{"formula": "orthorhombic PdO₂F", "sg": "C222₁, No. 20", "xc": "rVV10+U", "electronic DOS in a window of about ±0.2 eV centered on the Fermi energy [states/eV per atom]": 0.487}
{"formula": "hexagonal Sc₃Cu₂Sn₃", "sg": "P6̄2m, No. 189", "xc": "GAM", "electronic DOS in a window of about ±0.2 eV centered on the Fermi energy [states/eV per atom]": 0.652}
{"formula": "primitive-mixed CuAu Cu₂ZnSnS₄", "case": "biaxially strained by -1.2% in the (001) plane", "xc": "DFT-PBEsol", "electronic DOS in a window of about ±0.2 eV centered on the Fermi energy [states/eV per atom]": 0.068, "E(ε) − E(0) [meV per atom]": 1.546, "mean in-plane stress (negative in compression) [GPa]": -1.083}
{"formula": "tetragonal Hf₂NbBi", "sg": "P4/mmm, No. 123", "case": "with the lattice vectors of Hf₂NbSb", "xc": "DFT-HSE06", "electronic DOS in a window of about ±0.2 eV centered on the Fermi energy [states/eV per atom]": 0.469, "mean magnitude of the group velocity on the Fermi surface [10⁵ m/s]": 5.459}
{"formula": "orthorhombic WRuCu₂", "sg": "Cmcm, No. 63", "xc": "BLYP", "electronic DOS in a window of about ±0.2 eV centered on the Fermi energy [states/eV per atom]": 0.639}
{"formula": "tetragonal AuCu₂Sn", "sg": "I4̄m2, No. 119", "xc": "DFT-r2SCAN", "electronic DOS in a window of about ±0.2 eV centered on the Fermi energy [states/eV per atom]": 0.253, "isotropically averaged Drude plasma energy [eV]": 6.906, "ab-plane unscreened plasma frequency [eV]": 7.103, "free-carrier plasma energy in the c direction [eV]": 6.493, "direction-averaged ρλ [10⁻¹⁶ Ω m²]": 10.91, "bulk resistivity × MFP, basal plane [10⁻¹⁶ Ω m²]": 10.78}
{"formula": "rhombohedral LaPdGaZn", "sg": "R3m, No. 160", "xc": "DFT-r2SCAN", "electronic DOS in a window of about ±0.2 eV centered on the Fermi energy [states/eV per atom]": 0.790, "mean magnitude of the group velocity on the Fermi surface [10⁵ m/s]": 4.171, "isotropically averaged Drude plasma energy [eV]": 4.680, "ab-plane unscreened plasma frequency [eV]": 5.246, "free-carrier plasma energy in the c direction [eV]": 3.266, "direction-averaged ρλ [10⁻¹⁶ Ω m²]": 12.25}
{"formula": "Pb2MgCrO6", "sg": "I4/m", "xc": "OFR2", "electronic DOS in a window of about ±0.2 eV centered on the Fermi energy [states/eV per atom]": 0.138}
{"formula": "Zn3Sc2Os", "sg": "P4/mmm", "case": "on the lattice of Mg3Sc2Os", "xc": "DFT-HSE06", "electronic DOS in a window of about ±0.2 eV centered on the Fermi energy [states/eV per atom]": 0.354}
{"formula": "WTiS3Te", "sg": "P3m1", "xc": "DFT (LDA)", "electronic DOS in a window of about ±0.2 eV centered on the Fermi energy [states/eV per atom]": 0.460, "maximum local spin moment [μB]": 0.000}
{"formula": "NbMoRhAl", "sg": "P4mm", "xc": "LAK", "electronic DOS in a window of about ±0.2 eV centered on the Fermi energy [states/eV per atom]": 0.844, "mean magnitude of the group velocity on the Fermi surface [10⁵ m/s]": 2.962}
{"formula": "rhombohedral Ba₂Cd₃Ag", "sg": "R3̄m, No. 166", "case": "with the lattice vectors of Ba₂Mg₃Ag", "xc": "DFT-HSE06", "electronic DOS in a window of about ±0.2 eV centered on the Fermi energy [states/eV per atom]": 0.761}
{"formula": "tetragonal CaHf₂Pt₃", "sg": "P4/mmm, No. 123", "xc": "DFT-PBEsol", "electronic DOS in a window of about ±0.2 eV centered on the Fermi energy [states/eV per atom]": 0.589, "G_Hill [GPa]": 36.26, "E_Hill [GPa]": 98.85, "C11 [GPa]": 156.1, "C12 [GPa]": 116.8, "C13 [GPa]": 88.14}
{"formula": "cubic CoPt₃", "sg": "Pm3̄m, No. 221", "xc": "vdW-DF", "electronic DOS in a window of about ±0.2 eV centered on the Fermi energy [states/eV per atom]": 1.519, "mean magnitude of the group velocity on the Fermi surface [10⁵ m/s]": 2.684, "near-E_F spin polarization [%]": -49.41, "maximum local spin moment [μB]": 2.030, "expt.": "ordered moment 1.64 μB (for Co, polarized neutron diffraction)"}
{"formula": "D022 TiAl₃", "sg": "I4/mmm, No. 139", "xc": "DFT-PBEsol", "electronic DOS in a window of about ±0.2 eV centered on the Fermi energy [states/eV per atom]": 0.440, "mean magnitude of the group velocity on the Fermi surface [10⁵ m/s]": 4.593, "G_Hill [GPa]": 92.08, "E_Hill [GPa]": 216.6, "C11 [GPa]": 201.7, "C12 [GPa]": 89.20, "expt.": "shear modulus 93 GPa (tI8, polycrystal, average of single-crystal constants), Young's modulus 220 GPa (nanoindentation), C11 217.7 GPa (tetragonal, single crystal), C12 57.7 GPa (tetragonal, single crystal)"}
{"formula": "trigonal CoNi₃Pd₂", "sg": "P3m1, No. 156", "xc": "DFT-r2SCAN", "electronic DOS in a window of about ±0.2 eV centered on the Fermi energy [states/eV per atom]": 0.996, "near-E_F spin polarization [%]": -65.05, "maximum local spin moment [μB]": 2.025}